DFT results

According to RPBE, W6C5 in C2/m has a DOS within ~0.4 eV of EF of 0.335 states/eV per atom.
According to r²SCAN, GeInSb3Te7 in P3m1 has a calculated band-gap energy of 0.00 eV.
According to PBEsol, Ba3SrTa2O9 in P-3m1 (+1% biaxial strain in the (11-20) plane) has an electron effective mass of 0.69 m₀.
At the PBEsol0 level, Pb3ZnSSe3 in R3m shows a calculated Eg (direct) of 2.630 eV.
According to PBEsol, Cu6Al5 in C2/c (+3% equibiaxial strain in (001)) has a volume per atom of 14.5 Å^3/atom.
At the PBE level, YNbO4 in P-4m2 (remark: doubtful) shows an electron effective mass of 0.64 m₀.
At the MACE-MPA-0+D3(BJ) (machine-learned potential) level, InS in P63/mmc (remark: without LO-TO splitting) shows a top zone-centre optical mode of 303 cm-1. Measurements on InS (Pnnm) find a highest zone-centre phonon of 317.6 cm⁻¹ (single crystal, 300 K, Raman scattering).
At the PBE level, Al2NP in P3m1 (under an applied pressure of 20 GPa) shows a (V − V0)/V0 of -12.87 %.
At the PBEsol level, HfTiO4 in I-4m2 (+1% biaxial strain in the (001) plane) shows a min. optical phonon freq. at Γ (imag. as negative) of -146.8 cm-1, an average high-frequency dielectric constant of 5.441, a long-wavelength index of refraction (isotropic average) of 2.333 and a ne − no of -0.141. Experimentally, HfTiO4 (orthorhombic, Pbcn) has a refractive index of 2.2 (film, at 550 nm, annealed, XPS Hf:Ti 0.38:0.62).
At the PBE0@PBE level, hafnium germanate in P-421m (under biaxial strain of +2.4% in the (001) plane, other dimensions fixed) shows a calculated band-gap energy of 4.66 eV.
At the PBE level, NbVZn4 in P63/mmc shows a total magnetic moment per atom of 0.00 μB/atom.
At the optB86b-vdW level, CdSiN2 in P-6m2 shows a DOS within ~0.2 eV of EF of 0.510 states/eV per atom and a Fermi velocity averaged over the Fermi surface of 3.745 10⁵ m/s.
At the r²SCAN level, BaCaNb2O6 in P4/mmm shows a min. optical phonon freq. at Γ (imag. as negative) of -73.08 cm-1.
According to LDA, NbPI in P-6m2 (under an applied pressure of 1.5 GPa) has a volume per atom of 21.1 Å^3/atom.
At the PBE level, Sc2InN3 in C2/m (+2.4% biaxial strain in the (001) plane) shows a unit cell dimension a of 17.16 Å, a length of lattice vector b of 3.318 Å, a lattice parameter c of 5.558 Å, a D_calc of 5.525 g/cm3, a nearest-neighbor distance averaged over all atoms of 2.240 Å and a shortest In nearest-neighbour distance of 2.283 Å.
According to PBEsol, AgAuIn2O4 in P-6m2 (remark: doubtful) has a DOS within ~0.2 eV of EF of 0.082 states/eV per atom.